Simulation summary

At the r2SCAN+rVV10 level, rhombohedral UHTeI [R3m] shows a largest spin moment within a sphere of 1.81 μB.
At the DFT-r2SCAN level, tetragonal ScTiAg [P4/nmm] shows a largest spin moment within a sphere of 0.80 μB.
At the r2SCAN+U level, tetragonal NaTl<sub>4</sub>Np<sub>3</sub>O<sub>12</sub> [I4/mmm] shows a largest spin moment within a sphere of 0.91 μB, a mean spin splitting in the top 1 eV of filled states of 0.024 eV, a mean spin splitting in the bottom 1 eV of empty states of 0.017 eV and a best other order less best altermagnet of 0.0 meV per magnetic atom.
At the DFT-r2SCAN level, tetragonal FeRh<sub>6</sub>Ir [P4/mmm] shows a largest spin moment within a sphere of 3.37 μB.
At the r2SCAN+U level, orthorhombic Sr<sub>4</sub>Y<sub>2</sub>Fe<sub>6</sub>O<sub>15</sub> [Fmm2] shows a largest spin moment within a sphere of 3.70 μB, a mean spin splitting in the top 1 eV of filled states of 0.002 eV, a mean spin splitting in the bottom 1 eV of empty states of 0.016 eV and a best other order less best altermagnet of -19 meV per magnetic atom.
At the DFT-r2SCAN level, cubic TaFeRuGe [F-43m] shows a largest spin moment within a sphere of 1.98 μB.
At the DFT-r2SCAN level, Ti2CrIn [P4/mmm] shows a largest spin moment within a sphere of 1.10 μB.
According to r2SCAN+rVV10, rhombohedral Y<sub>4</sub>PSe<sub>2</sub> [R-3m] has a largest spin moment within a sphere of 0.23 μB.
According to DFT-r2SCAN, EuZn11 [I41/amd] has a largest spin moment within a sphere of 6.81 μB.
At the r2SCAN+U+rVV10 level, triclinic PbMnSn<sub>2</sub>Cl<sub>8</sub> [P-1] shows a largest spin moment within a sphere of 4.49 μB.
According to r2SCAN+U, orthorhombic RbVOF<sub>3</sub> [Pbam] has a largest spin moment within a sphere of 0.73 μB and a best other order less best altermagnet of -7.8 meV per magnetic atom.
At the r2SCAN+U level, orthorhombic BaTi<sub>4</sub>O<sub>6</sub> [Pmm2] shows a largest spin moment within a sphere of 0.67 μB and a best other order less best altermagnet of -69 meV per magnetic atom.
According to DFT-r2SCAN, cubic Fe<sub>2</sub>ZrAl [Fm-3m] has a largest spin moment within a sphere of 2.34 μB.
At the r2SCAN+U level, monoclinic Cu<sub>3</sub>ZnF<sub>8</sub> [Cm] shows a largest spin moment within a sphere of 0.81 μB.
At the DFT-r2SCAN level, tetragonal CoPt<sub>4</sub>Cu [P4/mmm] shows a largest spin moment within a sphere of 2.26 μB.
According to DFT-r2SCAN, rhombohedral NpCo<sub>2</sub> [R3m] has a largest spin moment within a sphere of 3.33 μB and a best other order less best altermagnet of -85 meV per magnetic atom. When NpCo2 (Fd-3m) is measured, the ordered moment is 0.5 μB (powder, for Np, 5 K, polarized neutron diffraction at 60 kOe).
According to r2SCAN+rVV10, orthorhombic CsFe<sub>2</sub>Se<sub>3</sub> [Cmcm] has a largest spin moment within a sphere of 3.19 μB and a best other order less best altermagnet of -2.1 meV per magnetic atom. Experimentally, it has an ordered moment of 1.705 μB (single crystal, for Fe, 4 K, single-crystal neutron diffraction).
According to DFT-r2SCAN, orthorhombic Ca<sub>2</sub>MnAs<sub>2</sub> [Ibam] has a largest spin moment within a sphere of 3.88 μB.
According to DFT-r2SCAN, triclinic Ti<sub>6</sub>Ni<sub>5</sub>Cu [P-1] has a largest spin moment within a sphere of 0.67 μB.
According to r2SCAN+U, trigonal Ba<sub>3</sub>MnSn<sub>2</sub>O<sub>9</sub> [P-3m1] has a largest spin moment within a sphere of 2.69 μB.
At the r2SCAN+U+rVV10 level, hexagonal Fe(BF<sub>4</sub>)<sub>3</sub> [P6<sub>3</sub>/m] shows a largest spin moment within a sphere of 4.17 μB.
According to DFT-r2SCAN, tetragonal CrRh<sub>4</sub>CuIn<sub>2</sub> [P4/mmm] has a largest spin moment within a sphere of 2.92 μB.
At the r2SCAN+U level, triclinic Li<sub>4</sub>FeSbTe<sub>2</sub>O<sub>12</sub> [P1] shows a largest spin moment within a sphere of 3.98 μB.
At the r2SCAN+rVV10 level, orthorhombic CrGeOS [Amm2] shows a largest spin moment within a sphere of 2.23 μB.